With r²SCAN+rVV10, we obtain for CsTlAgTe2 (space group C2/m) a states at the Fermi level per eV per atom of its element (Tl 6s) of 0.18, a states at the Fermi level per eV per atom of its element (Tl 6p) of 0.040, a states at the Fermi level per eV per atom of its element (Ag 4d) of 0.015, a states at the Fermi level per eV per atom of its element (Te 5s) of 0.007 and a states at the Fermi level per eV per atom of its element (Te 5p) of 0.23.
Calculations on YNiGa2Al4 (space group P4/mmm) with r²SCAN yield an electrons per atom (filled shells, Y 4d) of 2.1, a band centre from the Fermi level (filled shells, Y 4d) of -2.73 eV, an electrons per atom (filled shells, Ni 3d) of 8.9, a band centre from the Fermi level (filled shells, Ni 3d) of -2.75 eV, an electrons per atom (filled shells, Ga 4s) of 1.0 and a band centre from the Fermi level (filled shells, Ga 4s) of -7.60 eV.
Calculations on C10H18N2NiO8 (space group P21/c) with r²SCAN+rVV10 yield a mean Bader basin volume (N) of 12.1 Å³, a mean Bader basin volume (H) of 5.1 Å³, a mean Bader basin volume (Ni) of 8.9 Å³, a mean Bader basin volume (C) of 8.5 Å³ and a mean Bader basin volume (O) of 15.7 Å³.
With r²SCAN+rVV10, we obtain for Sr2B2S5 (space group P1) a mean electron mass of 2.60 m_e.
With r²SCAN+U+rVV10, we obtain for CdMnI4 (space group C2/m) a hole density of states mass of 2.1 m_e, an effective density of valence states at 300 K of 7.5e+19 per cm³ and a distance to the next valence band of its spin of 0.09 eV.
Calculations on Y2IrPdGa4 (space group Amm2) with r²SCAN yield a states at Fermi level with spin-orbit coupling of 0.49 per eV per atom.
Calculations on KVHBP2O9 (space group P-1) with r²SCAN+U yield a nearest neighbours (H–O) of 0.97 Å, a nearest neighbours (B–O) of 1.45 Å, a nearest neighbours (P–O) of 1.51 Å, a nearest neighbours (V–O) of 1.96 Å and a nearest neighbours (K–O) of 2.79 Å.
With r²SCAN+rVV10, we obtain for AgBrF5 (space group P-1) an energy above hull of 26 meV/atom, a cohesive energy of 2.40 eV/atom and a density of 4.38 g/cm³.
With r²SCAN+U, we obtain for ZnMnF4 (space group Pnc2) a bulk over shear modulus of 3.26, a longitudinal sound speed of 5.45 km/s, a transverse sound speed of 2.54 km/s, a mean sound speed of 2.86 km/s, a Debye temperature of 371 K and a minimum lattice thermal conductivity of 1.1 W/(m K).
With r²SCAN, we obtain for K3AmO4 (space group P2/c) a net moment of 0.50 μB/atom.
Calculations on Sc2Ni2Ga3 (space group C2/m) with r²SCAN (remark: metallic, and in good metals electrons carry most of the heat) yield a bulk over shear modulus of 2.07, a longitudinal sound speed of 5.53 km/s, a transverse sound speed of 3.00 km/s, a mean sound speed of 3.35 km/s, a Debye temperature of 399 K and a minimum lattice thermal conductivity of 1.0 W/(m K).
With r²SCAN+rVV10, we obtain for Co2TaSe3 (space group P21/m) a mean Bader basin volume (Co) of 12.0 Å³, a mean Bader basin volume (Ta) of 13.4 Å³ and a mean Bader basin volume (Se) of 26.9 Å³.
Calculations on the Mössbauer signal from 119Sn nuclei in CaPb2Sn3Se6 (space group C2/m) with r²SCAN+rVV10 yield a mean isomer shift against CaSnO3 or SnO2 of 3.85 mm/s.
With r²SCAN, we obtain for NdTbCu2O2Se2 (space group P4mm) a volume of 17.0 Å³/atom.
With r²SCAN, we obtain for Sc3C2Br (space group P63/mmc) an energy above hull of 0.0 meV/atom, a cohesive energy of 5.84 eV/atom and a density of 4.20 g/cm³.
With r²SCAN, we obtain for Ba2Au2HgH6 (space group C2/m) a hole mass (at 14° from the normal to the bc plane) of 0.40 m_e, a hole mass (at 14° from c) of 0.66 m_e and a hole mass (along b) of 2.6 m_e.
With r²SCAN+rVV10, we obtain for K6InS4 (space group P63mc) a band centre from the Fermi level (filled shells, S 3p) of -4.18 eV.
With r²SCAN+rVV10, we obtain for Ba4Zn3Bi8 (space group P-4m2) an electrons per atom (filled shells, Bi 6p) of 4.0 and a band centre from the Fermi level (filled shells, Bi 6p) of -1.90 eV.
With r²SCAN+rVV10, we obtain for K4AgPu3S8 (space group C2/m) a band centre from the Fermi level (filled shells, Pu 5f) of -1.55 eV, an electrons per atom (filled shells, S 3p) of 4.7 and a band centre from the Fermi level (filled shells, S 3p) of -2.60 eV.
As measured, SrRuO3 (Pnma) has a longitudinal speed of sound of 6.312 km/s (polycrystal, 295 K, experimental column of Table IV) and a transverse speed of sound of 3.083 km/s (polycrystal, 295 K, experimental column of Table IV). As measured, SrRuO3 (orthorhombic distorted perovskite, Pnma) has a Debye temperature of 368 K (ceramic, calorimetric, thermal relaxation calorimetry). Calculations on SRO (space group C2/m) with r²SCAN yield a bulk over shear modulus of 1.90, a longitudinal sound speed of 6.05 km/s, a transverse sound speed of 3.37 km/s, a mean sound speed of 3.75 km/s, a Debye temperature of 477 K and a minimum lattice thermal conductivity of 1.3 W/(m K).
With r²SCAN+rVV10, we obtain for Sr6P3F (space group Cmc21) a net moment of 0.18 μB/atom.
With r²SCAN+rVV10, we obtain for C7H7CaNO6 (space group C2/c) a volume of 10.1 Å³/atom.
Calculations on C20H8O6 (space group I41md) with r²SCAN+rVV10 yield a calculated band gap of 1.68 eV.
Calculations on β-Ge3N4 (space group P63/m) with r²SCAN with spin–orbit coupling yield a valence spin splitting of 0.00 meV, a valence spin splitting coefficient α of 0.00 eV Å, a conduction spin splitting of 0.00 meV and a conduction spin splitting coefficient α of 0.00 eV Å.
Calculations on BeCN2 (space group I-4m2) with r²SCAN with spin–orbit coupling yield a valence spin splitting of 0.00 meV and a conduction spin splitting of 0.00 meV.
Calculations on Sc3GaO (space group Cmcm) with r²SCAN yield a resistivity times mean free path along worst axis of 41.5 ×10⁻¹⁶ Ω m².
Calculations on Ba2La2Si4O13 (space group P-1) with r²SCAN yield a gap slope with pressure of 69.2 meV/GPa, a calculated gap slope with log volume of -6.36 eV, a calculated least direct gap slope with log volume of -6.53 eV and a hydrostatic bulk modulus of 91.9 GPa.
With r²SCAN+rVV10, we obtain for Ag2BiTe3 (space group Cmcm) a states at the Fermi level of 0.52 per eV per atom.
With r²SCAN, we obtain for Y4FeSn (space group P-1) a field gradient Vzz (Fe) of 1.20 ×10²¹ V/m², a field gradient's asymmetry (Fe) of 0.17, a field gradient Vzz (Sn) of 17.4 ×10²¹ V/m² and a field gradient's asymmetry (Sn) of 0.23.
Calculations on Zn4V2O9 (space group P21) with r²SCAN yield a bulk over shear modulus of 3.06, a longitudinal sound speed of 5.85 km/s, a transverse sound speed of 2.79 km/s, a mean sound speed of 3.14 km/s, a Debye temperature of 408 K and a minimum lattice thermal conductivity of 1.2 W/(m K).
With r²SCAN+rVV10, we obtain for C8H5F3N2O (space group P-1) a nearest neighbours (H–N) of 1.04 Å, a nearest neighbours (C–H) of 1.08 Å, a nearest neighbours (C–N) of 1.16 Å, a nearest neighbours (C–O) of 1.24 Å, a nearest neighbours (C–F) of 1.34 Å and a nearest neighbours (C–C) of 1.38 Å.
With r²SCAN, we obtain for La3GaGe (space group Pmmn) a nearest neighbours (Ga–Ge) of 2.64 Å and a nearest neighbours (La–Ga) of 3.15 Å.